Calculated properties

YSc₃GaN₅ [#160] / PET-OMat-S (machine-learned potential) / volume 11.8 Å³/atom
rutile TaO2 [P42/mnm] / CHGNet 0.3.0 (machine-learned potential) / volume 12.0 Å³/atom; vs expt.: TaO2 (I41/a): volume = 11.31 Å³/atom (diffraction)
Hf2ZrS3Se3 [P3m1], -0.75% biaxial strain in the (0001) plane / r²SCAN+D3(BJ) / volume 23.5 Å³/atom
AgCuCd [#74], -0.75% uniaxial strain parallel to [001] / DFT-PBEsol / volume 16.4 Å³/atom
VHf2S2Se4 [C2/m] / PBE+D3(BJ) (remark: doubtful) / volume 21.3 Å³/atom
tetragonal TaRu, +2.4% uniaxial strain parallel to [100] / DFT-PBE / volume 16.1 Å³/atom; vs expt.: unstrained TaRu (P4/mmm): volume = 15.79 Å³/atom (diffraction)
Hf₂ZrMoN₄ [#156], under 2.5 GPa pressure / MACE-MPA-0 (machine-learned potential) / volume 11.7 Å³/atom
gray tin (Sn) / r²SCAN+rVV10 / volume 34.9 Å³/atom; vs expt.: volume = 34.19 Å³/atom (diffraction)
ZrNb [#65] / DFT (LDA) / volume 19.0 Å³/atom
SnSiGe₂ [#12], biaxial ε_∥ = -1%, (001) plane / DFT-PBE / volume 25.3 Å³/atom
GeSn₇ [#215] / DFT-PBE / volume 35.2 Å³/atom
NbMoN₂ [#44] / DFT-PBEsol / volume 10.3 Å³/atom
Ta2MoGeSi5 [Cm] / PET-OMat-S (machine-learned potential) / volume 14.6 Å³/atom
CdHgSe₂ [#156], biaxial ε_∥ = +0.5%, (0001) plane / PET-MAD-S 1.6 (machine-learned potential) / volume 29.5 Å³/atom
AuAg [#166] / EAM (force field) / volume 16.8 Å³/atom
Bi₈Te₉ [#166], +2.25% uniaxial strain parallel to [11-20] / PET-MAD-S 1.6+D3(BJ) (machine-learned potential) / volume 35.0 Å³/atom; vs expt.: unstrained Bi8Te9 (R-3m): volume = 34.02 Å³/atom (diffraction)
zinc-blende GaBi [F-43m], at 4 GPa / PET-OMAD-S (machine-learned potential) / volume 29.2 Å³/atom
LiAgSiO₃ [#25] / MACE-MPA-0 (machine-learned potential) / volume 13.3 Å³/atom
Sr₂MoMnO₆ [#123] / PET-OMat-S (machine-learned potential) / volume 13.0 Å³/atom; vs expt.: Sr2MoMnO6 (P21/c): volume = 12.81 Å³/atom (diffraction)
LiZn₄PBi₂ [#123], under 1.5 GPa pressure / PET-MAD-S 1.6 (machine-learned potential) / volume 26.1 Å³/atom
Fe₂Co [#69] / DFT-PBEsol / volume 10.9 Å³/atom
C40 VSi2 [P6422] / DFT-PBE / volume 12.8 Å³/atom; vs expt.: volume = 12.82 Å³/atom (diffraction)
TiSn₃S₄Se₄ [#156], +2% uniaxial strain parallel to [0001] / PET-OMAD-S+D3(BJ) (machine-learned potential) / volume 21.9 Å³/atom
HfTi3O8 [Immm] / DFT-PBE / volume 11.2 Å³/atom
LiGaAsCl [#24] / RPBE / volume 25.6 Å³/atom
δ-TiN, biaxial ε_∥ = -1.5%, (001) plane / optB86b-vdW / volume 9.2 Å³/atom; vs expt.: unstrained TiN (Fm-3m): volume = 9.51 Å³/atom (diffraction)
AsVS2Se2 [P3m1] / PBE+D3(BJ) / volume 19.3 Å³/atom
CoSi [#194] / DFT-PBEsol / volume 12.0 Å³/atom
ScY [#166] / DFT-PBE / volume 28.3 Å³/atom
HgZnSSe [#156], biaxial ε_∥ = -1.5%, (0001) plane / DFT-PBE / volume 24.7 Å³/atom
CaTiB₄C₄ [#83], biaxial ε_∥ = -3%, (001) plane / DFT-PBEsol / volume 8.6 Å³/atom
tetragonal PdF₂ / MACE-MPA-0 (machine-learned potential) / volume 14.6 Å³/atom; vs expt.: volume = 13.64 Å³/atom (diffraction)